formula & space group & system & theory & remark & result & lab value \\
\hline
ZrTaSi2 & P4/mmm & - & PBEsol & - & mean atomic volume 17.7 Å^3/atom & - \\
CsH2NaO2 & No. 6 & - & HSE06@PBE & - & theoretical bandgap energy 4.20 eV & - \\
Cu & - & - & r2SCAN & - & mean atomic volume 11.4 Å^3/atom & volume = 11.58 Å³/atom (diffraction) \\
GaAlAsSb & P3m1 & +1.6% uniaxial strain along [0001] & LDA & - & mean atomic volume 25.3 Å^3/atom & - \\
Mo3Nb2S12V & - & two-dimensional structure, both in-plane lattice constants changed by -3% & PBE & - & mean distance to the closest neighbouring atom 2.385 Å; height difference Δz between the highest and lowest atoms 3.204 Å; shortest V nearest-neighbour distance 2.340 Å; maximum distance from V to its first-shell neighbors 2.372 Å & - \\
Al3As3GaP & No. 8 & +1.6% strain along [010], no Poisson relaxation & GFN1-xTB (tight binding) & - & total energy per atom referenced to zero strain 1.930 meV per atom; σ_uniaxial (tensile > 0) 1.732 GPa & - \\
FH2Y & No. 123 & external pressure of 1.5 GPa & PET-MAD-S 1.6 (machine-learned potential) & - & mean atomic volume 19.0 Å^3/atom & - \\
P2W & No. 36 & sheared by +3.6% between the [010] and [001] axes & PBEsol & - & theoretical bandgap energy 0.00 eV & unstrained P2W (Cmc21): band gap = 0 eV (a metal, no gap) \\
ordered Cd0.8Zn0.2Te & No. 8 & -0.5% (001) biaxial strain & PBEsol & - & orientationally averaged effective hole mass (harmonic average) 0.150 m0; total energy per atom referenced to zero strain 0.346 meV per atom; half-trace of the in-plane stress tensor (compression negative) -0.287 GPa & - \\
Li2TaNbO6 & R3 & - & PW91 & - & E_form -2.69 eV per atom & - \\
chalcostibite-type CuSbSe2 & - & +1.2% (010) biaxial strain & PBE & - & maximum distance from Se to its first-shell neighbors 2.767 Å; εzz (z normal to the (010) plane) -0.737 % & - \\
AlGa2InO6 & No. 164 & -0.5% (0001) biaxial strain & PBE & - & theoretical minimum vertical band gap 2.328 eV & - \\
Ge3Si & Cm & +2.25% shear strain between [001] and [010] & HSE06@PBE & - & theoretical minimum vertical band gap 0.785 eV & - \\
ordered Cd0.5Zn0.5Te & No. 156 & +0.8% (0001) biaxial strain & PBE+D3(BJ) & - & theoretical minimum vertical band gap 0.887 eV & - \\
ordered TiCl1.5Br1.5 & - & two-dimensional structure, both in-plane lattice constants changed by +1% & PBE+rVV10L & doubtful & electron affinity 5.00 eV & - \\
NiCu & Pm-3m & - & PBEsol & - & mean Fermi velocity ⟨vF⟩ 2.200 10⁵ m/s; largest atomic spin magnetic moment 0.190 μB & - \\